Simulation summary

WC run on molybdenum diarsenide (space group Cmc2_1), (110) slab, 9.3 Å film (remark: doubtful: it includes the strain energy of another functional's geometry) finished: E_surf = 1.68 J/m2
r2SCAN run on Zr5Se4 (space group I4/m), (001) slab, 7.2 Å film finished: E_surf = 1.27 J/m2
PBEsol run on Au2InAl3 (space group P-4m2), neutral gold antisite on the indium site, 24-atom cell finished: density of electronic states g(E) within roughly 0.4 eV on either side of the Fermi level = 0.317 states/eV per atom
optPBE-vdW run on BaAu4Bi (space group F-43m), Ga substituting for Au, 1 in 16 (remark: doubtful: it includes the strain energy of another functional's geometry) finished: substitutional energy = -0.06 eV
SCAN+rVV10 run on BeZn3S4 (space group P-43m) finished: mean atomic volume = 18.0 Å³ per atom
r2SCAN run on Ba2MgCu2 (space group P4/mbm) finished: a = 8.229 angstrom, c-axis lattice parameter = 4.509 angstrom
r2SCAN+SOC run on NiCuSn4 (space group P4/mmm), tin-site cadmium, 1 in 16 finished: density of electronic states g(E) within roughly 0.4 eV on either side of the Fermi level = 0.371 states/eV per atom
PBEsol run on Na2LiTlCl6 (space group R3), neutral Na-on-Tl antisite, 40-atom cell, from the pure elements finished: defect formation energy = 1.46 eV
r2SCAN run on Nb5Ir4Pd (space group P4/mmm), (101) slab, 5.6 Å film finished: average nearest-neighbor distance = 2.646 angstrom, slab thickness d between the centres of the outermost atoms = 5.124 angstrom, minimum interatomic distance = 2.618 angstrom
HSE06 run on monazite-type lanthanum vanadate, vanadium-site indium, 25% In finished: theoretical width of the largest electronic gap close to EF = 2.580 eV, theoretical HOMO-LUMO gap = 2.580 eV; vs measured: LaVO4 (P21/c): optical gap = 3.4 eV (roughly, from a Tauc plot that assumes an indirect gap, at room temperature, by diffuse reflectance, on a polycrystal)
r2SCAN run on LaZr8 (space group I4/mmm) finished: density of electronic states g(E) within roughly 0.4 eV on either side of the Fermi level = 1.341 states/eV per atom
BEEF-vdW run on Ti2HgCl4 (space group C2/m) (remark: doubtful: it relaxed to a cell whose proportions differ from the given one's by over 8%) finished: polycrystalline shear modulus in the Voigt-Reuss-Hill approximation = 8.64 GPa, isotropic Young's modulus in the Voigt–Reuss–Hill (VRH) scheme = 21.57 GPa, Poisson's ratio (Voigt–Reuss–Hill average) = 0.248
HSE06 run on GaAlAsSb (space group R3m), gallium-site zinc (next to 4 As), 1 in 8 (remark: doubtful: it includes the strain energy of another functional's geometry) finished: substitutional energy = 0.58 eV
LDA run on Li7TaO6 (space group R3), Si substituting for Li (site 3 of 3), 3.57% Si (remark: doubtful: differences from other cells or methods may come from unequal k-meshes, smearings or other settings) finished: largest atomic spin magnetic moment = 0.537 μ_B
HISS run on ZnSe (space group R3m), (11-20) surface, 8.0 Å film finished: theoretical Eg (direct) = 3.431 eV; vs measured: bulk ZnSe (zincblende, F-43m): band gap = 2.67 eV
r2SCAN+SOC run on Sc2Hf2N3 (space group C2/m), (110) slab, 9.1 Å film (remark: doubtful: it includes the strain energy of another functional's geometry) finished: E_surf = 2.47 J/m2